| crystal | space group | system | theory | remark | volume [Å³ per atom] | experimental value |
|---|---|---|---|---|---|---|
| WCu<sub>3</sub> | Pmm2 | - | BEEF-vdW | - | 13.4 | - |
| CuAg<sub>3</sub>Ge<sub>2</sub>S<sub>4</sub>Te<sub>2</sub> | P1 | - | r2SCAN+D3(BJ) | - | 23.5 | - |
| TaSi<sub>3</sub>Ge<sub>4</sub> | R3m | - | DFT-r2SCAN | - | 22.2 | - |
| Cd<sub>3</sub>Sc<sub>3</sub>Sb<sub>3</sub>SeS<sub>2</sub> | Cm | - | BEEF-vdW | - | 32.4 | - |
| L12 NiPt3 | Pm-3m | - | DFT-PBEsol | - | 14.0 | - |
| Cs2Cd2SSe2 | C2/m | -1% biaxial strain in the (100) plane | DFT-HSE06 | - | 34.0 | - |
| Ti<sub>2</sub>Te | P6<sub>3</sub>/mmc | - | r2SCAN+SOC | - | 20.2 | - |
| V<sub>6</sub>RhPd | Pm-3 | - | BEEF-vdW | - | 13.8 | - |
| Mg<sub>3</sub>Cu<sub>2</sub>In | P4/mmm | +1.5% biaxial strain in the (001) plane | PET-MAD-S 1.6 (machine-learned potential) | - | 17.7 | - |
| Cu<sub>2</sub>InGaSe<sub>4</sub> | I-4 | +2% uniaxial strain along [110] | SevenNet-0 (machine-learned potential) | - | 24.1 | - |
| B19 TiPt | - | -1% biaxial strain in the (001) plane | DFT-r2SCAN | - | 15.2 | unstrained TiPt (Pm-3m): volume 16.26 Å³/atom (diffraction) |
| LaScO3 | R3c | - | PET-MAD-S 1.6 (machine-learned potential) | - | 13.4 | LaScO3 (Pnma): volume 13.31 Å³/atom (diffraction) |
| Zr<sub>3</sub>Mo | Cmmm | - | DFT-PBEsol | - | 19.9 | - |
| Rb<sub>2</sub>YScSeS<sub>3</sub> | Pm | - | DFT-HSE06 | - | 26.7 | - |
| Na2PbSnCl6 | R3 | - | vdW-DF2 | - | 29.5 | - |
| Cs<sub>3</sub>AgF<sub>4</sub> | Immm | - | vdW-DF3-opt2 | - | 23.7 | - |
| AcCuSeO<sub>6</sub> | P312 | - | DFT-PBEsol | - | 12.9 | - |
| LaAgPb | P6<sub>3</sub>mc | - | PET-OMAD-S (machine-learned potential) | - | 26.5 | - |
| La<sub>2</sub>Lu<sub>2</sub>PSbBi<sub>2</sub> | P2/m | - | r2SCAN+SOC | - | 30.5 | - |
| HfZrO4 | Cmmm | +1.5% biaxial strain in the (100) plane | PET-MAD-S 1.6 (machine-learned potential) | - | 13.0 | - |
| hcp K | P6<sub>3</sub>/mmc | - | DFT (LDA) | - | 64.0 | K (Im-3m): volume 72.23 Å³/atom (78 K, diffraction) |
| K<sub>2</sub>Au<sub>2</sub>Se<sub>3</sub>S | Amm2 | - | DFT-PBEsol | - | 26.4 | - |
| Li<sub>3</sub>Hf<sub>2</sub>ZrSe<sub>6</sub> | P-31m | - | DFT-HSE06 | - | 19.7 | - |
| TaSiCSn | R3m | - | TM | - | 16.9 | - |
| TaMnIr<sub>2</sub> | I-4m2 | - | DFT-r2SCAN | not the ground state | 14.9 | - |
| Ga3As2Sb | P3m1 | - | DFT-PBEsol | - | 24.6 | - |
| Sc<sub>2</sub>Ti<sub>3</sub>N<sub>4</sub> | P-3m1 | - | DFT-r2SCAN | - | 11.2 | - |
| Rb<sub>2</sub>AsAgCl<sub>6</sub> | Fm-3m | - | DFT-HSE06 | - | 28.0 | - |
| Zr2GeC | R3m | - | r2SCAN+SOC | - | 16.6 | - |
| AlB2N3 | Imm2 | at 8 GPa | DFT-PBEsol | - | 7.1 | - |
| Ti<sub>2</sub>MoPd | P4/mmm | - | DFT-HSE06 | - | 15.6 | - |
| GeSi<sub>3</sub> | P-4m2 | - | GFN1-xTB (tight binding) | - | 22.5 | - |